Relaxed structures from a DFT study of Ti on Ge's site in Ge (Fd-3m)

They can include metastable forms and reference structures, such as a clean host or a free molecule. Learned potentials proposed many of the starting structures, and made any amorphous part.

A periodic cell (Ge127Ti, charge -1, net moment 1 μB), relaxed in r2SCAN:
128
Lattice="11.353 -11.353 0 11.353 0 11.353 0 -11.353 11.353" pbc="T T T"
Ge 7.788 -6.38 2.125
Ge 4.98 -3.558 2.126
Ge 10.606 -9.197 2.158
Ge 2.171 -0.738 2.16
Ge 3.548 -4.963 3.549
Ge 12.078 -13.483 3.554
Ge 9.203 -10.617 3.566
Ge 6.383 -7.802 3.556
Ge 10.64 -12.06 4.959
Ge 7.788 -9.228 4.986
Ge 13.485 -9.228 4.96
Ge 4.959 -6.388 4.974
Ge 10.646 -6.386 4.976
Ge 2.124 -3.553 4.975
Ge 7.808 -3.554 4.972
Ge 4.986 -0.707 4.985
Ge 12.063 -16.324 6.384
Ge 9.225 -13.482 6.379
Ge 14.904 -13.483 6.385
Ge 6.381 -10.646 6.386
Ge 12.063 -10.645 6.38
Ge 3.543 -7.812 6.389
Ge 9.221 -7.806 6.39
Ge 6.383 -4.97 6.392
Ge 10.64 -14.906 7.803
Ge 7.802 -12.069 7.803
Ge 13.482 -12.065 7.805
Ge 4.98 -9.23 7.797
Ge 10.648 -9.227 7.807
Ge 16.324 -9.22 7.803
Ge 2.118 -6.389 7.802
Ge 7.81 -6.384 7.814
Ge 13.485 -6.382 7.801
Ge 4.96 -3.553 7.813
Ge 10.651 -3.547 7.798
Ge 7.792 -0.704 7.796
Ge 12.072 -19.162 9.223
Ge 9.226 -16.326 9.226
Ge 14.896 -16.331 9.225
Ge 6.379 -13.48 9.225
Ge 12.062 -13.488 9.221
Ge 17.738 -13.484 9.22
Ge 3.562 -10.621 9.213
Ge 9.22 -10.645 9.22
Ge 14.904 -10.643 9.219
Ge 6.384 -7.804 9.222
Ge 12.064 -7.8 9.222
Ge 9.227 -4.956 9.224
Ge 10.64 -17.753 10.646
Ge 7.801 -14.905 10.64
Ge 13.48 -14.908 10.645
Ge 4.959 -12.064 10.644
Ge 10.64 -12.068 10.64
Ge 16.322 -12.064 10.643
Ge 2.152 -9.211 10.625
Ge 7.805 -9.225 10.644
Ge 13.487 -9.222 10.641
Ge 19.165 -9.225 10.644
Ge 10.647 -6.38 10.644
Ge 16.324 -6.383 10.64
Ge 7.793 -3.556 10.649
Ge 13.484 -3.536 10.645
Ge 10.616 -0.728 10.617
Ge 4.978 -6.381 10.65
Ge 14.911 -19.153 12.04
Ge 20.563 -13.487 12.039
Ti 12.061 -22.003 12.077
Ge 9.206 -19.146 12.084
Ge 6.385 -16.32 12.065
Ge 12.062 -16.331 12.061
Ge 17.738 -16.32 12.058
Ge 3.566 -13.495 12.084
Ge 9.219 -13.486 12.061
Ge 14.9 -13.484 12.059
Ge 6.38 -10.641 12.06
Ge 12.062 -10.644 12.053
Ge 17.744 -10.646 12.06
Ge 9.225 -7.802 12.058
Ge 14.906 -7.802 12.061
Ge 12.062 -4.955 12.06
Ge 13.482 -17.754 13.48
Ge 10.64 -14.91 13.479
Ge 16.321 -14.904 13.481
Ge 7.798 -12.066 13.48
Ge 13.482 -12.062 13.478
Ge 19.169 -12.06 13.484
Ge 4.956 -9.229 13.484
Ge 10.645 -9.226 13.478
Ge 16.327 -9.224 13.48
Ge 7.806 -6.384 13.481
Ge 13.484 -6.379 13.477
Ge 10.643 -3.532 13.479
Ge 14.922 -22.022 14.921
Ge 12.047 -19.156 14.907
Ge 17.736 -19.163 14.89
Ge 9.22 -16.328 14.901
Ge 14.894 -16.323 14.893
Ge 20.584 -16.316 14.892
Ge 6.387 -13.487 14.906
Ge 12.059 -13.483 14.892
Ge 17.742 -13.477 14.891
Ge 9.221 -10.645 14.893
Ge 14.903 -10.643 14.895
Ge 12.066 -7.803 14.892
Ge 16.321 -17.74 16.312
Ge 13.482 -14.9 16.316
Ge 19.159 -14.902 16.312
Ge 10.645 -12.061 16.316
Ge 16.321 -12.067 16.317
Ge 7.806 -9.223 16.316
Ge 13.479 -9.229 16.317
Ge 10.644 -6.388 16.316
Ge 17.744 -21.993 17.739
Ge 14.9 -19.158 17.732
Ge 20.583 -19.164 17.736
Ge 12.06 -16.317 17.735
Ge 17.739 -16.319 17.732
Ge 9.222 -13.477 17.738
Ge 14.894 -13.476 17.737
Ge 12.061 -10.645 17.741
Ge 19.16 -17.741 19.153
Ge 16.319 -14.9 19.153
Ge 13.486 -12.058 19.167
Ge 10.639 -9.231 19.166
Ge 20.56 -22.019 20.564
Ge 17.745 -19.159 20.577
Ge 14.899 -16.314 20.578
Ge 12.051 -13.48 20.571

A periodic cell (Ge53Ti, charge -1, net moment 1 μB), relaxed in r2SCAN with forces of up to 0.24 eV/Å left:
54
Lattice="8.5147 -8.5147 0 8.5147 0 8.5147 0 -8.5147 8.5147" pbc="T T T"
Ti 8.603 -8.458 1.357
Ge 7.833 -6.236 2.111
Ge 4.966 -3.579 2.126
Ge 2.305 -0.718 2.116
Ge 9.299 -10.654 3.535
Ge 6.405 -7.756 3.526
Ge 3.546 -4.998 3.565
Ge 7.84 -9.213 4.9
Ge 10.661 -6.391 4.941
Ge 4.906 -6.448 5.008
Ge 2.096 -3.639 5.009
Ge 7.794 -3.567 4.962
Ge 4.967 -0.743 4.961
Ge 6.416 -10.634 6.332
Ge 12.062 -10.698 6.377
Ge 9.24 -7.81 6.366
Ge 6.356 -4.992 6.373
Ge 9.258 -13.618 6.482
Ge 3.432 -7.793 6.479
Ge 7.882 -0.65 7.601
Ge 7.825 -12.074 7.744
Ge 4.976 -9.227 7.743
Ge 10.658 -9.242 7.77
Ge 7.809 -6.394 7.773
Ge 13.502 -6.394 7.755
Ge 4.926 -3.617 7.826
Ge 10.661 -3.552 7.757
Ge 1.773 -6.765 8.09
Ge 11.937 -13.63 9.106
Ge 14.966 -10.596 9.084
Ge 6.372 -13.452 9.184
Ge 3.608 -10.686 9.186
Ge 9.234 -10.66 9.201
Ge 6.39 -7.821 9.201
Ge 12.079 -7.806 9.188
Ge 9.242 -4.968 9.188
Ge 10.688 -12.09 10.574
Ge 7.817 -9.235 10.615
Ge 13.557 -9.206 10.561
Ge 4.961 -6.367 10.575
Ge 10.659 -6.39 10.604
Ge 7.842 -3.49 10.562
Ge 14.929 -13.457 11.972
Ge 6.395 -10.656 12.047
Ge 12.109 -10.636 11.972
Ge 9.243 -7.812 12.039
Ge 12.134 -16.308 12.074
Ge 9.262 -13.43 12.075
Ge 13.515 -12.049 13.406
Ge 10.701 -9.232 13.422
Ge 7.826 -6.347 13.418
Ge 14.901 -16.305 14.803
Ge 9.258 -10.667 14.812
Ge 12.101 -13.468 14.851

A periodic cell (Ge53Ti, charge -1, net moment 1 μB), relaxed in r2SCAN with forces of up to 0.19 eV/Å left:
54
Lattice="8.5147 -8.5147 0 8.5147 0 8.5147 0 -8.5147 8.5147" pbc="T T T"
Ge 4.952 -3.565 2.082
Ge 2.176 -0.779 2.135
Ge 7.736 -6.259 2.162
Ge 6.403 -7.813 3.537
Ge 3.568 -5.006 3.528
Ge 9.292 -10.714 3.558
Ge 7.849 -9.254 4.916
Ge 10.652 -6.412 4.918
Ge 7.819 -3.556 4.943
Ge 4.971 -0.737 4.921
Ge 4.965 -6.433 4.958
Ge 2.135 -3.637 4.977
Ge 6.412 -10.667 6.329
Ge 12.079 -10.683 6.35
Ge 9.247 -13.558 6.381
Ge 3.549 -7.842 6.363
Ge 9.246 -7.829 6.36
Ge 6.402 -4.995 6.356
Ge 7.823 -12.093 7.746
Ge 13.496 -6.411 7.74
Ge 10.655 -3.564 7.745
Ge 7.842 -0.689 7.662
Ge 4.983 -9.265 7.756
Ge 10.666 -9.257 7.766
Ge 2.049 -6.548 7.802
Ge 7.824 -6.411 7.771
Ge 4.972 -3.589 7.77
Ge 12.038 -13.55 9.133
Ge 14.951 -10.659 9.121
Ge 6.359 -13.469 9.173
Ge 3.55 -10.668 9.19
Ge 9.235 -10.676 9.188
Ge 6.394 -7.838 9.189
Ge 12.093 -7.827 9.184
Ge 9.252 -4.985 9.189
Ti 9.089 -16.403 9.388
Ge 10.669 -12.1 10.581
Ge 7.819 -9.253 10.601
Ge 13.543 -9.244 10.573
Ge 4.962 -6.412 10.585
Ge 10.666 -6.416 10.6
Ge 7.84 -3.547 10.59
Ge 12.082 -16.355 12.035
Ge 14.92 -13.498 11.984
Ge 6.392 -10.672 12.023
Ge 12.104 -10.666 11.984
Ge 9.241 -7.833 12.029
Ge 9.239 -13.459 12.061
Ge 13.508 -12.086 13.41
Ge 10.682 -9.266 13.414
Ge 7.809 -6.396 13.417
Ge 14.892 -16.349 14.817
Ge 12.079 -13.498 14.844
Ge 9.234 -10.667 14.835

A periodic cell (Ge53Ti), relaxed in HSE06:
54
Lattice="8.5147 -8.5147 0 8.5147 0 8.5147 0 -8.5147 8.5147" pbc="T T T"
Ge 4.988 -3.553 2.099
Ge 7.768 -6.274 2.17
Ge 2.257 -0.781 2.168
Ge 9.246 -10.666 3.533
Ge 6.389 -7.8 3.531
Ge 3.563 -4.974 3.522
Ge 7.833 -9.218 4.925
Ge 4.965 -6.398 4.948
Ge 10.669 -6.383 4.943
Ge 4.998 -0.709 4.947
Ge 2.137 -3.577 4.95
Ge 7.829 -3.534 4.951
Ge 6.409 -10.64 6.343
Ge 9.243 -13.507 6.366
Ge 12.075 -10.649 6.352
Ge 3.545 -7.803 6.364
Ge 9.247 -7.805 6.361
Ge 6.404 -4.974 6.353
Ge 7.859 -0.677 7.717
Ge 7.834 -12.058 7.751
Ge 4.991 -9.216 7.751
Ge 10.665 -9.227 7.768
Ge 2.06 -6.473 7.785
Ge 7.825 -6.387 7.768
Ge 13.503 -6.391 7.759
Ge 4.97 -3.566 7.757
Ge 10.662 -3.551 7.76
Ge 12.048 -13.516 9.139
Ge 14.928 -10.639 9.127
Ge 6.394 -13.461 9.168
Ge 3.594 -10.661 9.169
Ge 9.246 -10.649 9.195
Ge 6.403 -7.806 9.195
Ge 12.089 -7.806 9.192
Ge 9.245 -4.965 9.193
Ti 9.184 -16.384 9.391
Ge 10.68 -12.074 10.585
Ge 7.828 -9.224 10.602
Ge 13.526 -9.228 10.579
Ge 4.973 -6.376 10.582
Ge 10.663 -6.389 10.6
Ge 7.82 -3.529 10.578
Ge 14.923 -13.478 12.002
Ge 6.411 -10.641 12.037
Ge 12.093 -10.639 12.004
Ge 9.245 -7.806 12.033
Ge 12.116 -16.305 12.061
Ge 9.267 -13.445 12.065
Ge 13.511 -12.057 13.419
Ge 10.677 -9.23 13.428
Ge 7.819 -6.378 13.428
Ge 14.923 -16.317 14.856
Ge 12.099 -13.469 14.864
Ge 9.256 -10.641 14.859

A periodic cell (Ge53Ti, charge -1, net moment 1 μB), relaxed in HSE06:
54
Lattice="8.5147 -8.5147 0 8.5147 0 8.5147 0 -8.5147 8.5147" pbc="T T T"
Ge 4.965 -3.547 2.111
Ge 7.744 -6.296 2.182
Ge 2.198 -0.791 2.19
Ge 9.246 -10.669 3.585
Ge 6.379 -7.778 3.57
Ge 3.555 -4.969 3.558
Ge 7.808 -9.222 4.957
Ge 4.951 -6.406 4.981
Ge 10.646 -6.382 4.958
Ge 2.117 -3.578 4.986
Ge 7.817 -3.524 4.978
Ge 4.98 -0.692 4.975
Ge 9.238 -13.501 6.39
Ge 6.388 -10.645 6.381
Ge 12.067 -10.646 6.381
Ge 3.531 -7.785 6.389
Ge 9.227 -7.802 6.387
Ge 6.383 -4.964 6.379
Ge 7.853 -0.661 7.749
Ge 7.813 -12.07 7.786
Ge 4.959 -9.219 7.779
Ge 10.649 -9.224 7.798
Ge 2.063 -6.45 7.788
Ge 7.802 -6.383 7.798
Ge 13.488 -6.386 7.78
Ge 4.967 -3.549 7.804
Ge 10.637 -3.538 7.788
Ge 6.373 -13.468 9.216
Ge 12.037 -13.51 9.159
Ge 3.56 -10.652 9.217
Ge 9.223 -10.647 9.226
Ge 14.927 -10.614 9.159
Ge 6.374 -7.805 9.222
Ge 12.076 -7.801 9.223
Ge 9.228 -4.962 9.226
Ti 9.2 -16.347 9.401
Ge 10.648 -12.087 10.618
Ge 7.802 -9.22 10.635
Ge 13.515 -9.217 10.622
Ge 4.94 -6.384 10.622
Ge 10.649 -6.387 10.637
Ge 7.81 -3.516 10.618
Ge 14.903 -13.474 12.026
Ge 12.068 -10.641 12.026
Ge 12.076 -16.336 12.083
Ge 9.212 -13.455 12.092
Ge 6.381 -10.641 12.068
Ge 9.226 -7.804 12.068
Ge 13.486 -12.058 13.449
Ge 10.663 -9.23 13.461
Ge 7.795 -6.371 13.461
Ge 14.909 -16.328 14.89
Ge 12.066 -13.469 14.894
Ge 9.22 -10.631 14.889

A periodic cell (Ge53Ti), relaxed in DD-RSH-CAM with forces of up to 0.12 eV/Å left:
54
Lattice="8.5147 -8.5147 0 8.5147 0 8.5147 0 -8.5147 8.5147" pbc="T T T"
Ge 4.988 -3.553 2.096
Ge 7.771 -6.272 2.169
Ge 2.258 -0.779 2.167
Ge 9.245 -10.666 3.531
Ge 6.391 -7.8 3.529
Ge 3.563 -4.974 3.522
Ge 7.834 -9.216 4.924
Ge 4.964 -6.4 4.949
Ge 10.668 -6.384 4.945
Ge 4.998 -0.708 4.947
Ge 2.136 -3.578 4.951
Ge 7.829 -3.532 4.952
Ge 6.41 -10.639 6.341
Ge 9.243 -13.511 6.37
Ge 12.075 -10.649 6.351
Ge 3.541 -7.801 6.369
Ge 9.247 -7.806 6.363
Ge 6.403 -4.975 6.352
Ge 7.835 -12.056 7.749
Ge 4.993 -9.214 7.749
Ge 7.867 -0.669 7.723
Ge 10.666 -9.228 7.769
Ge 2.047 -6.486 7.796
Ge 7.824 -6.386 7.768
Ge 13.502 -6.393 7.758
Ge 4.968 -3.568 7.757
Ge 10.661 -3.552 7.76
Ge 12.043 -13.521 9.132
Ge 14.93 -10.636 9.121
Ge 6.395 -13.462 9.164
Ge 3.594 -10.661 9.165
Ge 9.247 -10.649 9.196
Ge 6.403 -7.806 9.196
Ge 12.088 -7.807 9.193
Ge 9.244 -4.965 9.194
Ti 9.181 -16.387 9.404
Ge 10.682 -12.075 10.582
Ge 7.829 -9.224 10.603
Ge 13.53 -9.229 10.576
Ge 4.971 -6.374 10.579
Ge 10.662 -6.39 10.601
Ge 7.818 -3.526 10.576
Ge 14.924 -13.477 11.999
Ge 6.41 -10.641 12.036
Ge 12.095 -10.639 12.002
Ge 9.246 -7.806 12.035
Ge 12.117 -16.302 12.061
Ge 9.271 -13.442 12.067
Ge 13.511 -12.057 13.418
Ge 10.679 -9.23 13.428
Ge 7.818 -6.376 13.428
Ge 14.925 -16.316 14.858
Ge 12.099 -13.469 14.864
Ge 9.257 -10.639 14.861

A periodic cell (Ge53Ti, charge -1, net moment 1 μB), relaxed in DD-RSH-CAM:
54
Lattice="8.5147 -8.5147 0 8.5147 0 8.5147 0 -8.5147 8.5147" pbc="T T T"
Ge 4.964 -3.547 2.109
Ge 7.744 -6.278 2.19
Ge 2.201 -0.804 2.201
Ge 9.243 -10.679 3.589
Ge 6.383 -7.782 3.564
Ge 3.556 -4.97 3.557
Ge 7.811 -9.222 4.955
Ge 4.953 -6.408 4.979
Ge 10.643 -6.383 4.958
Ge 2.118 -3.581 4.989
Ge 7.816 -3.522 4.981
Ge 4.978 -0.691 4.974
Ge 9.24 -13.504 6.393
Ge 6.388 -10.643 6.378
Ge 12.067 -10.646 6.381
Ge 3.53 -7.786 6.391
Ge 9.226 -7.803 6.39
Ge 6.382 -4.964 6.38
Ge 7.859 -0.654 7.749
Ge 7.814 -12.068 7.781
Ge 4.96 -9.218 7.779
Ge 10.649 -9.225 7.799
Ge 2.052 -6.46 7.794
Ge 7.802 -6.382 7.799
Ge 13.486 -6.387 7.781
Ge 4.966 -3.549 7.804
Ge 10.636 -3.54 7.784
Ge 12.03 -13.513 9.149
Ge 14.933 -10.613 9.149
Ge 6.372 -13.464 9.211
Ge 3.56 -10.654 9.213
Ge 9.223 -10.648 9.227
Ge 6.374 -7.804 9.224
Ge 12.076 -7.803 9.224
Ge 9.229 -4.961 9.227
Ti 9.196 -16.352 9.423
Ge 10.653 -12.086 10.614
Ge 7.803 -9.22 10.636
Ge 13.521 -9.221 10.616
Ge 4.937 -6.379 10.616
Ge 10.649 -6.387 10.637
Ge 7.807 -3.516 10.615
Ge 14.901 -13.475 12.024
Ge 12.071 -10.639 12.024
Ge 12.075 -16.33 12.081
Ge 9.219 -13.444 12.097
Ge 6.381 -10.641 12.067
Ge 9.226 -7.804 12.07
Ge 13.486 -12.058 13.447
Ge 10.664 -9.232 13.462
Ge 7.795 -6.368 13.461
Ge 14.908 -16.324 14.89
Ge 12.066 -13.471 14.892
Ge 9.219 -10.63 14.89
